Computed values

Calculations on antiperovskite Rb3AuO with r²SCAN+rVV10 yield a volume of 32 Å3/atom. Experimentally, it has a volume of 33.29 Å³/atom (diffraction). Calculations on Tl4UO5 (I4/m) with DFT-r2SCAN yield a volume of 20 Å3/atom. Calculations on K2Si4O9 (P212121, #19) with DFT-r2SCAN yield a volume of 14 Å3/atom. When K2Si4O9 (P63/m) is measured, the volume is 12.00 Å³/atom (diffraction). Calculations on Bi2S2IBr (P2/c) with HSE06+D3 yield a volume of 31 Å3/atom. With r²SCAN+rVV10, we obtain for PbBi2Po2 (P-3m1, #164) a volume of 36 Å3/atom. With r²SCAN+U, we obtain for CoGeF6 (R-3, #148) a volume of 12 Å3/atom. Calculations on Li2CrO3 (C2/m) with r²SCAN+U yield a volume of 8 Å3/atom. With DFT-r2SCAN, we obtain for Tl4BSe2SCl (Cm, #8) a volume of 30 Å3/atom.